Calculated properties

MoV2TaO6 (R3), -1.6% biaxial strain in the (0001) plane by PBEsol (remark: doubtful: the cells may differ in a second way, such as a distortion that only some of them made, so their differences needn't come from the stated change) => net spin moment 0.30 μB/atom
Al3B2As4Sb (Cm) by PET-MAD-S 1.6 (machine-learned potential) => mean atomic volume 20.0 A^3/atom
GeSiO4 (Cmmm) by SCAN => mean atomic volume 8.6 A^3/atom
SrZn2Ga2 (P4/nmm) by MACE-MPA-0 (machine-learned potential) (remark: without LO-TO splitting) => highest Γ-point phonon frequency 173 1/cm
stannite-type SnCdCu2S4 by MS0 => mean atomic volume 21.3 A^3/atom
Mg3TiRh4 (P4/mmm), +3.6% uniaxial strain along [001] by r2SCAN-L => mean atomic volume 15.0 A^3/atom
AlGa4Co5 (P4/mmm) by r2SCAN+rVV10 => mean atomic volume 11.4 A^3/atom
Al2Mg2Se5 (P-3m1), at 3 GPa by HSE06+D3 => unit-cell edge length a 3.800 Å, unit-cell parameter c 15.57 Å, density 4.243 g cm⁻³, average nearest-neighbor distance 2.424 Å, distance from selenium to the closest atom in its first coordination shell 2.263 Å, longest Se–neighbour distance in the first coordination sphere 2.691 Å [measured: Al2Mg2Se5 (P-3m1) at ambient pressure: a = 3.88 Å]
CsCl-type ScAs (Pm-3m) by r2SCAN => formation enthalpy -1.01 eV atom⁻¹ [measured: ScAs (Fm-3m): formation enthalpy -268 kJ/mol, or -1.39 eV/atom (298 K)]
MgPbS2 (Pmmn) by PBEsol => calculated bandgap 1.16 eV
HgO (Pm-3m) by r2SCAN => mean density of states in a window of roughly ±0.2 eV centred on EF 0.462 states/eV per atom, Fermi velocity averaged over the Fermi surface 1.768 10⁵ m/s
ScCuMg2S4 (Fmm2) by r2SCAN => calculated bandgap 2.20 eV